DFT results

We ran PET-OMat-S (machine-learned potential) on rutile VO2 (P42/mnm) (+2% uniaxial strain along [001]) (remark: doubtful: it relaxed to a cell whose proportions differ from the given one's by over 8%) and found that its volume is 10 A^3/atom. In experiments on unstrained VO2 (P42/mnm), the volume is 9.77 Å³/atom (diffraction).

When hexagonal intermetallic Ag2CuSn (P-6m2, No. 187) (at 4 GPa) is calculated with DFT-PBE, the volume is 18 A^3/atom.

When monoclinic NaVO2 (sodium vanadium oxide) (C2/m, No. 12) is calculated with DFT-PBEsol, the volume is 10 A^3/atom.

We ran PET-OMAD-S (machine-learned potential) on monoclinic GeSi2O6 (C2, No. 5) (ε_[001] = +2%, uniaxial) and found that its volume is 13 A^3/atom.